With optB86b-vdW, we obtain for GaAlO3 (R-3, #148) a theoretical minimum direct energy gap of 4.303 eV. In the lab, GaAlO3 (alloy, R-3c) shows a band gap of 6.45 eV (film, XPS energy-loss onset).
Calculations on a sheet of Sb2Te3 with LDA yield a theoretical minimum direct energy gap of 0.880 eV.
With r²SCAN, we obtain for Zn2SSe (P3m1, #156) (under 3 GPa) a theoretical minimum direct energy gap of 2.037 eV.
Calculations on a sheet of SnZnSe2 with PBEsol+D3(BJ) yield a theoretical minimum direct energy gap of 1.353 eV.
With HSE03, we obtain for SrCaTi2O6 (Cmmm, #65) (-2% equibiaxial strain in (001)) a theoretical minimum direct energy gap of 3.414 eV.
With PBE0@PBE, we obtain for SnWO5 (Pmn21, #31) a theoretical minimum direct energy gap of 3.663 eV.
With LDA, we obtain for a two-dimensional (2D) nanosheet of tin monoxide a theoretical minimum direct energy gap of 2.878 eV.
With GW (G0W0@LDA), we obtain for zincblende magnesium telluride a theoretical minimum direct energy gap of 3.604 eV. When MgTe (F-43m) is measured, the band gap is 3.67 eV (2 K).